InAl2As2Bi (P3m1, no. 156) by LDA (remark: without LO-TO splitting) -> highest optical phonon frequency at Γ 337 1/cm
Zr4CN3 (R-3m), +2.4% biaxial strain in the (0001) plane by revPBE -> DOS within ~0.2 eV of EF 0.311 states/eV per atom
PtCo3SiS2 (R-3m, no. 166), at 20 GPa by RPBE -> DOS within ~0.2 eV of EF 0.904 states/eV per atom, spin polarization near EF 7.54 %, maximum spin magnetic moment on a single atom 0.368 Bohr magnetons
MgZnO2 (Cm, no. 8), -1% biaxial strain in the (010) plane by PBEsol -> unit-cell parameter a 16.69 Å, unit cell dimension b 3.302 Å, cell parameter along the c axis 5.108 Å, calculated density 4.306 g/cc, average nearest-neighbor distance 1.964 Å, shortest bond length from O to its first coordination sphere 1.956 Å
Pb3ZrHf2O9 (Pmm2, no. 25) by WC -> theoretical lowest direct bandgap 2.503 eV
Pb2NbSnO6 (I4/m, no. 87), on the lattice of Ba2NbSnO6 by r2SCAN -> DOS within ~0.2 eV of EF 0.148 states/eV per atom
Ti2VCu3 (P3m1, no. 156), at 2 GPa by AM05 -> DOS within ~0.2 eV of EF 0.919 states/eV per atom
Ge5Si (P-3m1, no. 164), -3% biaxial strain in the (0001) plane, other dimensions held by PBEsol -> elastic strain energy 25.10 meV/atom, half-trace of the in-plane stress tensor (compression negative) -6.352 GPa
Ge4SnC3 (P3m1, no. 156), +1.5% biaxial strain in the (0001) plane by rev-vdW-DF2 -> DOS within ~0.2 eV of EF 0.210 states/eV per atom
Mg2Cd2S3Se (Cmmm), +2% biaxial strain in the (010) plane by PBE -> volume per atom 20.7 Å³/atom
BN (boron nitride), ultrathin sheet by PET-OMAD-S (machine-learned potential) -> lowest zone-center optical phonon frequency (negative if imaginary) 763.7 1/cm
Al4PAs3 (P-4m2) by PBEsol -> bulk modulus B0 76 GPa
HgS (mercuric sulfide) (P63mc, no. 186), +0.75% biaxial strain in the (0001) plane by PET-MAD-S 1.6 (machine-learned potential) -> volume per atom 26.3 Å³/atom; vs measured: unstrained HgS (F-43m): volume 25.05 Å³/atom (diffraction)
SrCo4InO7 (Cmc21) by PBE+U -> maximum spin magnetic moment on a single atom 2.950 Bohr magnetons
Sc2In2AlN5 (I4mm), +1.6% uniaxial strain along [001] by PBE -> unit-cell parameter a 3.193 Å, cell parameter along the c axis 22.97 Å, calculated density 5.909 g/cc, average nearest-neighbor distance 2.168 Å, shortest bond length from N to its first coordination sphere 2.062 Å, longest N–neighbour distance in the first coordination sphere 2.656 Å
ZrFe6Ge6 (P6/mmm), +1.2% biaxial strain in the (11-20) plane by LDA (VWN) -> net spin moment 0.80 μ_B/atom
Cd2Zn2Se3Te (Pmm2, no. 25), +1.2% shear strain between [001] and [010] by PET-MAD-S 1.6 (machine-learned potential) -> lowest zone-center optical phonon frequency (negative if imaginary) 41.39 1/cm
KMgScN2 (P-4m2, no. 115), +2.4% uniaxial strain along [001] by PBE0+D3(BJ)-ATM -> theoretical band gap Eg 3.11 eV
GaAlP2 (P-4m2, no. 115) by PBE+D3(BJ) -> lowest zone-center optical phonon frequency (negative if imaginary) 116.4 1/cm
NaNO2 (sodium nitrite) (Imm2, no. 44) by PBEsol -> longest N–neighbour distance in the first coordination sphere 1.262 Å
ScTiN2 (P4/mmm, no. 123), at 15 GPa by rSCAN -> DOS within ~0.2 eV of EF 0.260 states/eV per atom, average Fermi velocity 7.155 10⁵ m/s
PtInTl (F-43m) by LDA (remark: without LO-TO splitting) -> highest optical phonon frequency at Γ 134 1/cm
δ-WN (P-6m2) by LDA -> volume per atom 9.9 Å³/atom; vs measured: volume 10.23 Å³/atom (diffraction)
grattarolaite (Fe3PO7), -2.25% biaxial strain in the (0001) plane, other dimensions held by PBEsol (remark: not the ground state) -> average nearest-neighbor distance 1.722 Å, shortest bond length from P to its first coordination sphere 1.529 Å, longest P–neighbour distance in the first coordination sphere 1.566 Å